First-principles data

compound	symmetry	functional	remark	result	experiment
triclinic NiCo$_{3}$Mo$_{3}$ZrSi$_{4}$	#1	DFT-r2SCAN	-	shear modulus of elasticity 145 GPa; E 361 GPa	-
orthorhombic Ir$_{2}$Ti	#65	DFT-r2SCAN	-	heat of formation -0.9 eV/atom	-
K4ZnAs2	R-3m	HSE06+D3	-	calculated energy gap 1.5 eV	-
trigonal germanium disulfide(10-12) surface	#154	r2SCAN+rVV10	perhaps lowered by a distortion	E$_{surf}$ 0.3 J m⁻²	-
orthorhombic ordered CdTe$_{0.5}$Se$_{0.5}$	#33	DFT-HSE06	-	magnetic moment per atom 0.0 Bohr magnetons per atom	-
trigonal ZnCuNaTe$_{2}$	#156	DFT-HSE06	-	calculated energy gap 1.1 eV	-
monoclinic RhPtO$_{4}$	#10	DFT-r2SCAN	-	shear modulus of elasticity 97 GPa; E 256 GPa	-
monoclinic Al$_{2}$Ga$_{2}$GeSb$_{2}$Te	#5	r2SCAN+rVV10	-	ρ$_{calc}$ 4.79 g cm⁻³; E$_{compound}$ − E$_{competing}$ phases 13 meV per atom; atomization energy per atom 3.44 eV/atom	-
tetragonal TcCuO$_{4}$	#82	DFT-r2SCAN	-	magnetic moment per atom 0.0 Bohr magnetons per atom	-
tetragonal CoMnSi$_{4}$	#123	DFT-r2SCAN	-	maximum local magnetic moment 0.45 Bohr magnetons; magnetisation μ$_{0M}$ 0.00 T; unsigned degree of spin polarisation at E$_{F}$ 0.00 %; E(lowest non-FM order) − E(FM) -5 meV per magnetic atom	-
tetragonal ordered WGe$_{1.5}$Si$_{0.5}$(001) surface	#115	DFT-r2SCAN	-	work function 4.7 eV	-
tetragonal BiLi$_{3}$O$_{4}$	#136	DFT-HSE06	-	calculated energy gap 2.7 eV	-
triclinic Pt$_{5}$Mg$_{5}$BiAgLa$_{12}$O$_{36}$	#2	HSEsol	-	heat of formation -2.6 eV/atom	-
Co3Si	Cmcm	DFT-r2SCAN	-	ρ$_{calc}$ 8.11 g cm⁻³; atomization energy per atom 4.94 eV/atom; Fermi-level density of states 0.472 per eV per atom	-
cubic Pt$_{7}$Lu	#225	DFT-r2SCAN	-	calculated energy gap 0.0 eV	-
orthorhombic copper germanate	#51	r2SCAN+U+rVV10	-	incompressibility 66 GPa	bulk modulus 40 GPa (energy-dispersive synchrotron X-ray diffraction)